According to PET-OMAD-S (machine-learned potential), wurtzite ZnSe (space group P63mc) (remark: without LO-TO splitting) has a highest optical phonon frequency at Γ of 214 1/cm. Experimentally, ZnSe (zinc blende, F-43m) has a highest zone-centre phonon of 205 cm⁻¹ (powder, 300 K, Raman scattering).
According to DFT-LDA, a 2D sheet of BiSbS₃ (biaxial in-plane strain ε = +1.6%) (remark: without LO-TO splitting) has a highest optical phonon frequency at Γ of 271 1/cm.
According to MACE-MPA-0 (machine-learned potential), MgPb₂Se₂Te (space group Imm2, #44) (remark: without LO-TO splitting) has a highest optical phonon frequency at Γ of 201 1/cm.
According to MACE-MPA-0 (machine-learned potential), Sr₂SnZrO₆ (space group I4/m, #87) (remark: without LO-TO splitting) has a highest optical phonon frequency at Γ of 728 1/cm.
At the DFT (PBEsol) level, TiPtSi₂ (space group Pmmm, #47) (remark: without LO-TO splitting) shows a highest optical phonon frequency at Γ of 376 1/cm.
At the MACE-MPA-0 (machine-learned potential) level, Mg₃Zr₂O₇ (space group Cmc2₁, #36) (remark: without LO-TO splitting) shows a highest optical phonon frequency at Γ of 689 1/cm.
According to DFT (PBE), Mg3P2 (space group Pn-3m) (remark: without LO-TO splitting) has a highest optical phonon frequency at Γ of 377 1/cm.
At the r2SCAN meta-GGA level, NiAl₂ (space group Immm, #71) (-1.6% biaxial strain parallel to (001)) (remark: without LO-TO splitting) shows a highest optical phonon frequency at Γ of 447 1/cm.
According to MACE-MPA-0 (machine-learned potential), YScAlN3 (space group P3m1) (+1.5% biaxial strain in the (0001) plane) (remark: without LO-TO splitting) has a highest optical phonon frequency at Γ of 632 1/cm.
At the PET-OMAD-S (machine-learned potential) level, Hf₂Si₄C₃Ge₃ (space group P3m1, #156) (remark: without LO-TO splitting) shows a highest optical phonon frequency at Γ of 709 1/cm.
According to PET-OMat-S (machine-learned potential), Ni2Cu3Al2 (space group R3m) (remark: without LO-TO splitting) has a highest optical phonon frequency at Γ of 343 1/cm.
According to rVV10, PdSeS (space group P21/c) (-0.5% uniaxial strain along [001]) (remark: without LO-TO splitting) has a highest optical phonon frequency at Γ of 400 1/cm.
At the MACE-MPA-0 (machine-learned potential) level, Ag₃Cu₃Sn₂ (space group Pmm2, #25) (remark: without LO-TO splitting) shows a highest optical phonon frequency at Γ of 163 1/cm.
According to non-SCC DFTB (tight binding), beta-cristobalite SiO₂ (space group Fd3̄m, #227) (+2.4% uniaxial strain parallel to [111]) (remark: without LO-TO splitting) has a highest optical phonon frequency at Γ of 1264 1/cm. As measured, unstrained SiO2 (P42/mnm) has a highest zone-centre phonon of 966.2 cm⁻¹ (Raman).
According to MEAM (force field), CoPt (space group Pm-3m) (remark: without LO-TO splitting) has a highest optical phonon frequency at Γ of 302 1/cm.
According to MACE-MPA-0 (machine-learned potential), theta-TaN (-2.4% biaxial strain parallel to (0001)) (remark: without LO-TO splitting) has a highest optical phonon frequency at Γ of 495 1/cm.